We ran MACE-MPA-0 (machine-learned potential) on a neutral Se-on-Mg antisite (site 2 of 4) in Mg4Se3Te (Cm) (32-atom cell, from the pure elements) and found that its E_f is 3.43 eV.

When substitutional Pt on the Au site (PtAu) in rubidium auride (Pm-3m) (with 25% platinum) is calculated with PBEsol (remark: doubtful), the net μ_spin per cell is 0.407 μ_B and the largest local magnetic moment (spin contribution) is 0.305 μ_B.

When neutral antisite Si on the Ge sublattice (SiGe) in ordered Ge0.25Si0.75O2 (Cmmm) (48-atom simulation cell, with respect to the elemental phases) is calculated with PBE (remark: doubtful), the E_f is -3.09 eV.

When yttrium platinum antimonide (110) (F-43m) (9.2 Å thick layer) is calculated with r2SCAN, the E_vac − EF is 3.55 eV.

When the neutral O self-interstitial (O_i) in LiCr3O8 (Pnnm) (48 atoms per supercell) is calculated with optB88-vdW+U (remark: not the ground state), the net μ_spin per cell is 12 μ_B and the largest local magnetic moment (spin contribution) is 2.824 μ_B.

We ran PBE+D3(BJ) on substitutional P on the S site (PS) (site 2 of 3) in WMo2S3Se3 (Cm) (with 11.1% phosphorus) and found that its cell parameter a is 12.34 Å, its cell parameter along the b axis is 3.232 Å, its unit cell dimension c is 9.653 Å, its mean dopant–neighbour distance over the 3 closest atoms is 2.432 Å and its change in cell volume per atom is -1.111 %.

We ran PBEsol on the neutral In self-interstitial (In_i) in zinc-blende indium arsenide (32 atoms per supercell) and found that its maximum change in position of a host atom is 0.144 Å.

When InGaAlP3 (110) (C222_1) (15.9 Å thick layer) is calculated with PBEsol, the ionisation energy is 5.13 eV.

We ran PBEsol on a neutral Ge vacancy (site 2 of 2) in HfZrGe2O8 (I-4m2) (36-atom cell) and found that its net μ_spin per cell is 4 μ_B and its largest local magnetic moment (spin contribution) is 0.692 μ_B.

When substitutional Al on the Ga site (AlGa) in GaBAs2 (R3m) (on 1 of 7 sublattice sites) is calculated with PBEsol (remark: doubtful), the mean dopant–neighbour distance over the 4 closest atoms is 2.374 Å.

When substitutional O on the N site (ON) in ZrNbN2 (P-6m2) (on 1 of 18 sublattice sites) is calculated with MACE-MPA-0 (machine-learned potential), the energy of substitution is -1.11 eV.

We ran PBEsol on ordered Hf0.5Ti0.5Si (010) (Pmn2_1) (19.9 Å thick layer) and found that its E_vac − EF is 2.85 eV.

When ordered Mg0.5Cd0.5S0.5Se0.5 (11-20) (P3m1) (6.3 Å thick layer) is calculated with HSE06@PBE, the ionisation energy is 6.59 eV.

We ran LDA on a sheet of InVSe4 (Pmn21) (1 layer) (remark: doubtful) and found that its E_vac − EF is 5.68 eV.

When Li3Ga2 (0001) (R-3m) (9.2 Å thick layer) is calculated with r²SCAN+D3(BJ), the density of states within about 0.2 eV of the Fermi energy is 0.428 states/eV per atom.

When ordered Ge0.8Si0.2 (C2/m) is calculated with PBE, the shortest distance between non-H atoms is 2.377 Å.

In the lab, Na2LiGaAs2 (Cmce) shows a = 12.051, b = 14.034, c = 5.908 Å (diffraction, on the paper's own axes). We ran PBE on Na2LiGaAs2 (Cmce) and found that its cell parameter a is 12.19 Å, its cell parameter along the b axis is 14.19 Å and its unit cell dimension c is 5.915 Å.

We ran PBE on tungsten mononitride (10-10) (P6_3/mmc) (9.8 Å thick layer) and found that its E_surf is 1.10 J/m2.

We ran r2SCAN on NiAsSe (001) (P2_13) (5.9 Å thick layer) and found that its E_vac − EF is 4.96 eV.

When InGaSbBi (R3m) is calculated with r2SCAN (remark: doubtful), the ΔEf is -0.08 eV per atom.

When ordered Ta0.5Nb0.5As0.5P0.5 (010) (Imm2) (3.4 Å thick layer) is calculated with optB88-vdW, the ionisation energy is 5.14 eV.

When a neutral C vacancy in Sc3C2F (P-3m1) (24-atom cell) is calculated with r2SCAN (remark: doubtful: the moment doesn't fit the electron count, so bands are partly filled on this k-mesh), the net μ_spin per cell is 0.623 μ_B and the largest local magnetic moment (spin contribution) is 0.060 μ_B.

We ran LDA on Cd3Zn3TeS2Se3 (10-10) (P31m) (6.3 Å thick layer) (remark: doubtful: it includes the strain energy of another functional's geometry) and found that its E_surf is 0.50 J/m2.

We ran PBEsol on Si2CGe (010) (Cm) (5.2 Å thick layer) and found that its E_vac − EF is 4.65 eV.

We ran revPBE on ordered Zr0.25Ti1.75N (010) (Amm2) (3.5 Å thick layer) and found that its density of states within about 0.2 eV of the Fermi energy is 0.843 states/eV per atom.

When substitutional C on the N site (CN) (site 2 of 2) in TaNbN (Cm) (with 16.7% carbon) is calculated with PBEsol, the cell parameter a is 5.281 Å, the cell parameter along the b axis is 9.148 Å, the unit cell dimension c is 4.930 Å, the mean dopant–neighbour distance over the 6 closest atoms is 2.154 Å and the change in cell volume per atom is 0.653 %.

We ran PBEsol on N substituting for C (site 6 of 8) in HfSiC2 (P1) (1 in 16) and found that its cell parameter a is 3.273 Å, its cell parameter along the b axis is 5.744 Å, its unit cell dimension c is 10.95 Å, its mean dopant–neighbour distance over the 4 closest atoms is 2.022 Å and its change in cell volume per atom is -2.029 %.

We ran r2SCAN on ordered Ga0.2Al0.8P (I-4m2) (remark: doubtful: it includes the strain energy of another functional's geometry) and found that its ΔEf is -0.70 eV per atom.

We ran r2SCAN on a neutral H interstitial (H_i) in MgRuN2 (R3m) (28-atom simulation cell, with respect to the elemental phases) and found that its E_f is -0.50 eV.

When ordered NiGe0.5Si0.5 (P2_1/m) is calculated with SevenNet-0 (machine-learned potential), the bulk modulus K is 147 GPa.

When a neutral B interstitial (B_i) in C15 HfZn2 (24 atoms per supercell) is calculated with r2SCAN, the maximum change in position of a host atom is 0.526 Å.

As measured, bulk Zr0.5Ti0.5O2 (alloy, Pbcn) has a band gap of 3.65 eV (diffuse reflectance at room temperature). When ordered Zr0.5Ti0.5O2 (100) (Pmma) (7.8 Å thick layer) is calculated with PBE, the theoretical E_gap is 2.37 eV.